First-principles data

- Ti2MoWSi8 [C222]: optB88-vdW E_form -0.34 eV atom⁻¹
- copper nickel selenide (CuNiSe2) [P3m1]: DFT-PBEsol E_form -0.14 eV atom⁻¹
- full-Heusler TiFe2Sn: DFT-PBEsol E_form -0.37 eV atom⁻¹
- ordered GeS0.25Se0.375Te0.375 [Pm]: rVV10 E_form -0.21 eV atom⁻¹
- ordered Ge2.5Si1.5C [Cm]: DFT-PBE E_form 0.35 eV atom⁻¹
- spinel NiRh2S4: PET-OMat-S (machine-learned potential) E_form -0.48 eV atom⁻¹
- intermetallic LiPdAgIn [F-43m]: MACE-MPA-0 (machine-learned potential) E_form -0.40 eV atom⁻¹
- Hg2AsI [R3m]: PET-OMAD-S (machine-learned potential) E_form -0.11 eV atom⁻¹
- antifluorite rubidium sulfide [Fm-3m]: PET-OMat-S (machine-learned potential) E_form -1.01 eV atom⁻¹ [expt.: formation enthalpy = -362 kJ/mol (298 K, thermochemical tables)]
- ruthenium gallium phosphide (Ru2GaP) [P2_1]: DFT-PBEsol (remark: doubtful: it includes the strain energy of another functional's geometry) E_form -0.46 eV atom⁻¹
- intermetallic Ti5NbRu6 [I4/mmm]: TPSS (remark: doubtful: it includes the strain energy of another functional's geometry) E_form -0.69 eV atom⁻¹
- intermetallic CoGa3 [P4_2/mnm]: MACE-MPA-0 (machine-learned potential) E_form -0.28 eV atom⁻¹ [expt.: formation enthalpy = -118 kJ/mol (give or take 0.023, by high-temperature direct synthesis calorimetry)]